First-principles data

## CaYSbTe (P4/mmm)
r²SCAN results
density ρ: 5.07 g/cm3
energy relative to competing phases: 55 meV atom⁻¹
atomization energy per atom: 4.36 eV per atom
DOS at the Fermi level: 0.01 per eV per atom

## ZnGaPS (Pmn21)
r²SCAN results
density ρ: 4.11 g/cm3
energy relative to competing phases: 33 meV atom⁻¹
atomization energy per atom: 3.38 eV per atom

## InGa3S5(10-10) surface (R32)
r2SCAN+rVV10 results
VBM depth below vacuum: 5.29 eV

## ScGe2 (Cmcm), (021) surface
LDA results
work function Φ: 4.79 eV

## Cs2Ta2Te3S3 (C2)
r2SCAN+rVV10 results
density ρ: 5.65 g/cm3
energy relative to competing phases: 94 meV atom⁻¹
atomization energy per atom: 4.52 eV per atom
DOS at the Fermi level: 0.24 per eV per atom

## MgZn3O4 (Pmn21)
r²SCAN results
calculated min. direct gap: 1.95 eV
observed: Mg0.25Zn0.75O (alloy, wurtzite, P63mc): band gap = 3.8 eV (film, 300 K, optical absorption)

## Co2Be3 (R-3m)
r²SCAN results
enthalpy of formation: -0.14 eV per atom

## Al3BC3 (P-3c1)
r²SCAN results
net spin moment: 0.00 μB per atom

## Ta2InC (P63/mmc)
r²SCAN results
average volume per atom: 15.5 A^3/atom

## Sr2TiGeO6 (P4/mmm)
LDA results
G: 131 GPa
Young's modulus E: 323 GPa

## Ta2NiOs2Rh (Pmma)
PBEsol results
G: 130 GPa
Young's modulus E: 342 GPa

## beryl (Be3Al2Si6O18)
HSE06 results
calculated min. direct gap: 7.33 eV
observed: band gap = 8.9 eV (single crystal, 300 K, estimate from VUV reflection and luminescence excitation spectra)

## HgGe20Sb3I3 (Pm-3n)
r2SCAN+rVV10 results
density ρ: 6.24 g/cm3
energy relative to competing phases: 12 meV atom⁻¹
atomization energy per atom: 3.56 eV per atom

## In3Ga4Al5As12 (I-4)
a fit to the RPA's screening (on r2SCAN's bands) results
screening parameter μ: 1.17 Å⁻¹

## BiCdO2Br (P4mm)
r2SCAN+D4 results
net spin moment: 0.00 μB per atom

## Al2GeS4 (P-3m1)
r2SCAN+D4 results
density ρ: 2.85 g/cm3
energy relative to competing phases: 108 meV atom⁻¹